Calculated properties

Within r2SCAN+rVV10, cubic Ru₂SiGe (Fm3̄m) is found to have a density of states within about 0.4 eV of the Fermi energy of 0.190 states/eV per atom. Within MACE-MPA-0 (machine-learned potential), orthorhombic IrNiPd₄ (Amm2) (-1.5% biaxial strain in the (001) plane) is found to have a volume of 14 Å^3/atom. rhombohedral AsNi₂GaO₆ (R3) was studied in MACE-MPA-0 (machine-learned potential) (remark: without LO-TO splitting), where its maximum zone-center phonon frequency (no LO-TO splitting) equals 679 cm^-1. Within HSE06, tetragonal Li₅PO (P4/mmm) is found to have a computed minimum direct energy gap of 2.152 eV and a directional harmonic mean hole mass ⟨1/m_h*⟩⁻¹ of 0.370 m₀. tetragonal Fe₂CoAlC (P4/mmm) (at 6 GPa) was studied in HSE06, where its total magnetic moment per atom equals 1.2 μB/atom. BaBi2Al2O7 (R32) (-2% uniaxial strain along [0001]) was studied in M06-2X, where its computed minimum direct energy gap equals 7.536 eV. Within HSE06, monoclinic NiTaNb₂W₄ (C2/m) is found to have a computed energy band gap of 0.0 eV. Within evGW@r2SCAN, Sr3Sb2O8 (R-3m) (+2% biaxial strain in the (0001) plane) is found to have a computed energy band gap of 5.6 eV. β-MoGe₂ (+1.2% biaxial strain in the (100) plane) was studied in SG4, where its density of states within about 0.2 eV of the Fermi energy equals 0.264 states/eV per atom, its ⟨v_F⟩ equals 3.989 10⁵ m/s, its ΔE vs. the undeformed cell equals 4.769 meV atom⁻¹ and its mean in-plane stress (negative in compression) equals 4.264 GPa. orthorhombic Y₂MnS₄ (Cmc2₁) (spins alternating (001) planes) was studied in r²SCAN, where its max. atomic spin moment m_s equals 4.371 μ_B. Within r²SCAN, tetragonal NiRhCu₆ (P4/mmm) is found to have a crystallographic density D_x of 9.637 g cm⁻³, a mean nearest-neighbour distance of 2.519 Å, an a-axis lattice constant of 5.143 Å, a unit-cell parameter c of 3.537 Å and a ⟨d⟩ from the Rh site to its 12 NNs of 2.571 Å. tetragonal Hf₅Mn₄Cu (P4/mmm) (+2.4% uniaxial strain along [110]) was studied in WC, where its density of states within about 0.2 eV of the Fermi energy equals 1.046 states/eV per atom, its spin polarization P close to the Fermi level equals -33.09 % and its max. atomic spin moment m_s equals 0.833 μ_B. Within GGA-PBEsol, Hf3SnO8 (Cmmm) is found to have a volume of 11 Å^3/atom. cubic In (Im3̄m) was studied in vdW-DF2, where its single-crystal elastic constant C44 equals 2.30 GPa, its Voigt-Reuss-Hill Poisson ratio ν_VRH equals 0.446, its polycrystalline longitudinal elastic wave velocity v_l equals 1.876 km/s, its transverse sound velocity v_t of the polycrystalline aggregate equals 0.588 km/s and its Debye temperature from elastic constants equals 61.40 K. As measured, In (A6 (tetragonal), I4/mmm) has a transverse speed of sound of 710 m/s. As measured, In (I4/mmm) has a Poisson's ratio of 0.441 (polycrystal, 298 K) and a Debye temperature of 108 K (compiled low-temperature limit). As measured, In (tetragonal, I4/mmm) has a longitudinal speed of sound of 2460 m/s (293 K). Within GGA-PBEsol, trigonal CdHgZn₄Se₆ (P3m1) is found to have a single-crystal elastic constant C33 of 113.6 GPa, a single-crystal elastic constant C44 of 17.77 GPa, a Voigt-Reuss-Hill Poisson ratio ν_VRH of 0.337, a polycrystalline longitudinal elastic wave velocity v_l of 3.834 km/s and a transverse sound velocity v_t of the polycrystalline aggregate of 1.902 km/s. Within r²SCAN, rhombohedral Mo₂O₃ (R3̄c) (+2% uniaxial strain along [11-20], other dimensions held) is found to have a mean nearest-neighbour distance of 2.060 Å, a smallest first-neighbour distance of oxygen of 2.060 Å and a first-shell O bond distance (max.) of 2.144 Å.